| compound | symmetry | system | theory | remark | result | experiment |
|---|---|---|---|---|---|---|
| ZrHg3 | Pm-3m | - | PBEsol | - | formation energy -0.2 eV per atom | - |
| hafnium indium carbide MAX phase | P6<sub>3</sub>/mmc | uniaxial strain ε = +1.2% along [1-100] | PBE | - | density of states within about 0.2 eV of the Fermi level 0.248 states/eV per atom; energy relative to the unstrained cell 2.010 meV/atom; uniaxial stress, positive in tension 2.949 GPa | - |
| AgCo | Cmmm | - | PBEsol | - | volume 14 Å³ per atom | - |
| PbCo<sub>3</sub>MnSi<sub>3</sub> | R3 | - | MACE-MPA-0 (machine-learned potential) | - | lowest optical phonon at the zone centre (negative if imaginary) 102.8 cm⁻¹ | - |
| SnCsI<sub>2</sub>Br perovskite | P4/mmm | - | PBEsol | - | shear modulus (Hill average) 8.68 GPa; Young's modulus (Hill average) 22.65 GPa; elastic constant C11 46.31 GPa; elastic constant C12 4.43 GPa; elastic constant C13 6.00 GPa; elastic constant C33 48.56 GPa | - |
| SiCl3 | C2/m | +4.5% shear strain between [010] and [100] | r2SCAN+D3(BJ) | - | energy relative to the unstrained cell 1.151 meV/atom; shear stress 0.286 GPa | - |
| BiY<sub>2</sub>SbO<sub>7</sub> | Imma | - | CHGNet 0.3.0 (machine-learned potential) | - | volume 14 Å³ per atom | - |
| RhCoPt2 | P4/mmm | - | PBE | - | lattice constant a 3.843 Å; lattice constant c 7.705 Å | - |
| NiK<sub>2</sub>As<sub>2</sub> | Cmcm | -2.4% biaxial strain parallel to (100) | LDA | - | lattice constant a 6.558 Å; lattice constant b 13.20 Å; lattice constant c 5.479 Å; density 4.015 g/cm³; mean distance to the nearest neighbour 2.665 Å; shortest distance from K to its first shell of neighbours 3.072 Å | NiK2As2 (Cmcm): a = 6.606, b = 13.867, c = 5.745 Å (diffraction, on the paper's own axes) |
| WTe2 | - | sheet, +1% biaxial strain in its plane | HSEsol | - | calculated band gap 1.5 eV | - |
| ferroelectric lithium niobate | - | +3% biaxial strain parallel to (0001) | LDA | - | strain normal to the (0001) plane -1.760 % | - |
| Sn<sub>2</sub>Au<sub>2</sub>Nd | I4/mmm | - | rSCAN | - | volume 24 Å³ per atom | - |
| Al<sub>2</sub>CS | R3m | - | PET-MAD-S 1.6 (machine-learned potential) | - | volume 15 Å³ per atom | - |
| InAlS3 | Cm | - | revPBE+D3(BJ) | - | electron effective mass 0.36 electron masses | - |
| AlCuAg | P3m1 | pressure: 6 GPa | EAM (force field) | - | lowest optical phonon at the zone centre (negative if imaginary) 82.26 cm⁻¹ | - |
| GaInNAs | R3m | - | PBE | - | density of states within about 0.2 eV of the Fermi level 0.402 states/eV per atom; mean Fermi velocity 7.222 10⁵ m/s | - |
| orthorhombic NiGe | Pnma | - | WC | - | density of states within about 0.2 eV of the Fermi level 0.305 states/eV per atom | - |
| NbSe2 | - | sheet, +2.4% biaxial strain in its plane | RPBE | - | work function 5.5 eV | - |
| ScPb2NbO6 | Pmm2 | - | PBE | doubtful: it includes the strain energy of another functional's geometry | formation energy -2.3 eV per atom | - |
| Cs3TaNb2O9 | Cmmm | - | LDA | - | electron effective mass 0.38 electron masses | - |
| BaCuP | P63/mmc | -0.5% uniaxial strain along [0001] | LDA | - | volume 22 Å³ per atom | - |
| SnInAgCu | P3m1 | +1% biaxial strain parallel to (10-10) | LDA | - | density of states within about 0.2 eV of the Fermi level 0.370 states/eV per atom; mean Fermi velocity 9.804 10⁵ m/s; energy relative to the unstrained cell 1.225 meV/atom; mean in-plane stress, positive in tension 1.180 GPa | - |
| ordered Ta<sub>0.5</sub>Nb<sub>0.5</sub>P | Imm2 | +0.5% biaxial strain parallel to (010) | LDA | - | lowest optical phonon at the zone centre (negative if imaginary) 162.6 cm⁻¹ | - |
| Al2O3 | P-3m1 | - | PBEsol | - | lowest optical phonon at the zone centre (negative if imaginary) 113.1 cm⁻¹ | - |
| GaBiSe<sub>2</sub>Te | P3m1 | pressure: 1 GPa | rev-vdW-DF2 | - | volume 26 Å³ per atom | - |
| In2GaAlO6 | P-6m2 | +1.2% biaxial strain in the (0001) plane | PBEsol | - | volume 11 Å³ per atom | - |
| AuAl2Bi2 | C2/c | -1% uniaxial strain along [001] | MACE-MPA-0 (machine-learned potential) | - | energy relative to the unstrained cell 0.232 meV/atom; uniaxial stress, positive in tension -0.299 GPa | - |
| SnPbO<sub>2</sub> | P4/nmm | -0.8% biaxial strain parallel to (001) | PBE+D3(BJ) | - | energy relative to the unstrained cell 1.181 meV/atom; mean in-plane stress, positive in tension -1.116 GPa | - |
| GaSc<sub>2</sub>Y<sub>3</sub>N<sub>6</sub> | P2/m | - | PBEsol | - | formation energy -1.5 eV per atom | - |
| V<sub>6</sub>CN<sub>2</sub> | P312 | - | r2SCAN | - | calculated band gap 0.0 eV | - |
| ordered Sn<sub>0.6</sub>Ge<sub>0.3</sub>Si<sub>0.1</sub> | R3m | - | PBE | - | density of states within about 0.2 eV of the Fermi level 0.150 states/eV per atom | - |
| MoTa<sub>3</sub> | P4/mmm | - | EAM (force field) | - | volume 17 Å³ per atom | - |